DFT results

When CaLa2Pt2PdSn3 in Amm2 is calculated with DFT (PBEsol), the volume per atom is 22.6 A^3/atom.

We ran HSE06+D3(BJ) on Nb2Se in P4/nmm and found that its volume per atom is 17.2 A^3/atom. In the lab, Nb2Se (C2/m) shows a volume of 18.51 Å³/atom (diffraction).

When ordered In2Al0.5Ga2.5As4Bi in C2 is calculated with DFT (r2SCAN), the volume per atom is 26.8 A^3/atom.

We ran DFT (r2SCAN) on BaIn3Bi2 in C2/m and found that its volume per atom is 33.4 A^3/atom.

When Cd2HgS3 in P3m1 is calculated with DFT (r2SCAN), the volume per atom is 25.7 A^3/atom.

We ran DFT (PBEsol) on La2BiSbO8 in I-4 and found that its volume per atom is 14.4 A^3/atom.

We ran DFT (r2SCAN) on AgPtAu2Al4 in P2_1 and found that its volume per atom is 16.8 A^3/atom.

When Hf2ZrTiS8 in Pm is calculated with r2SCAN+D3(BJ), the volume per atom is 21.6 A^3/atom.